DFT results

* tetragonal Hf2CaBaO6 [P4/mmm], 3 GPa: PET-MAD-S 1.6 (machine-learned potential) volume 14 Å³ per atom
* tetragonal Ni2Pt3Fe5 [P4/mmm], 10 GPa: MACE-MPA-0 (machine-learned potential) volume 13 Å³ per atom
* monoclinic Ge2BiSb3Te8 [Cm]: MACE-MPA-0 (machine-learned potential) volume 31 Å³ per atom
* trigonal Pb5C3Ge2 [P3m1]: SCAN volume 24 Å³ per atom
* rhombohedral AlInCo4Fe2 [R-3m], (0001) in-plane biaxial strain of +1.2%: DFT (PBE) volume 13 Å³ per atom
* MgZn6O7 [Imm2], +2% biaxial strain in the (001) plane: DFT (PBE) volume 12 Å³ per atom
* monoclinic ordered Sc0.6Ga0.4N [C2/m], (100) in-plane biaxial strain of -0.75%: DFT (PBEsol) volume 10 Å³ per atom
* hexagonal barium disilicide (BaSi2) [P6/mmm]: PBE+D3(BJ) volume 24 Å³ per atom [experiment: volume = 26.87 Å³/atom (diffraction)]
* SbGaAl2N4 [P3m1]: PET-OMat-S (machine-learned potential) volume 13 Å³ per atom
* RuRh [C2], at 12 GPa: DFT (PBEsol) volume 13 Å³ per atom
* tetragonal SnCeSr2O6 [P4/mmm], 3 GPa: PET-OMat-S+D3(BJ) (machine-learned potential) volume 15 Å³ per atom
* hexagonal gallium phosphide: DFT (PBEsol) volume 20 Å³ per atom [experiment: GaP (F-43m): volume = 20.24 Å³/atom (diffraction)]
* rhombohedral CoPtOSe [R3m], under uniaxial strain of +1.5% in the [11-20] direction: DFT (PBE) volume 14 Å³ per atom
* trigonal ordered Mg0.25Zn0.75O [P3m1], under uniaxial strain of -3% in the [0001] direction: DFT (PBE) volume 12 Å³ per atom
* monoclinic LuCsC2O6 [C2/c], under uniaxial strain of +1% in the [100] direction: DFT (PBEsol) volume 15 Å³ per atom
* hexagonal HCdOCl [P6_3mc], under uniaxial strain of +2.4% in the [11-20] direction: DFT (PBE) volume 16 Å³ per atom [experiment: unstrained HCdOCl (P63mc): volume = 14.87 Å³/atom (diffraction)]